Calculated properties

SCAN run on VFeBi (F-43m) finished: average volume per atom = 16.7 Å^3/atom
PBE run on BaCaTi₂O₆ (Amm2, No. 38) (remark: doubtful: it includes the strain energy of another functional's geometry) finished: E_form = -3.06 eV atom⁻¹
PBEsol run on Mg₂CdZn₃O₆ (R3, No. 146), +2.4% [0001] uniaxial strain finished: lattice parameter a = 5.693 Å, unit-cell edge length c = 16.09 Å, density ρ = 5.000 g/cm³, average nearest-neighbor distance = 1.987 Å, shortest Cd nearest-neighbour distance = 2.161 Å, first-shell Cd bond distance (max.) = 2.194 Å
LDA run on Cr₂F₅ (C2/c, No. 15) finished: magnetization M = 1.00 Bohr magnetons per atom
PBEsol run on SrCdAsBr (Pmm2, No. 25) finished: lattice parameter a = 4.519 Å, unit-cell edge length b = 6.048 Å, unit-cell edge length c = 4.347 Å, density ρ = 4.960 g/cm³, average nearest-neighbor distance = 2.830 Å
HSE06@PBE run on BN (P-6m2, No. 187), (0001) in-plane biaxial strain of +1.5% finished: calculated band-gap energy = 5.56 eV [experiment: unstrained BN (P-6m2): optical gap = 6.04 eV (deep-UV cryogenic micro-photoluminescence of the exciton)]
MACE-MPA-0 (machine-learned potential) run on MgAg2SiS4 (Aem2) finished: average volume per atom = 22.2 Å^3/atom
PBE run on CuCl₂, two-dimensional (2D) nanosheet, uniaxial strain εyy = -3%, y in-plane and ⊥ shortest lattice vector finished: max. atomic spin moment ms = 0.058 μB, total energy per atom referenced to zero strain = 1.219 meV per atom, 2D uniaxial stress σ (positive in tension) = -0.135 N/m
PBE+D3(BJ) run on InGa3Se2S2 (P3m1), at 4 GPa finished: average volume per atom = 22.1 Å^3/atom
EAM (force field) run on fct FePt finished: lowest optical-branch frequency at the BZ center (negative for an imaginary mode) = 160.9 cm-1
PBEsol run on YSc₂InN₄ (Pmm2, No. 25), (001) in-plane biaxial strain of -2% finished: electron band mass = 0.24 mₑ
PET-MAD-S 1.6 (machine-learned potential) run on V₂O₃ (R-3m, No. 166) finished: average volume per atom = 18.4 Å^3/atom [experiment: V2O3 (R-3c): volume = 9.88 Å³/atom (diffraction)]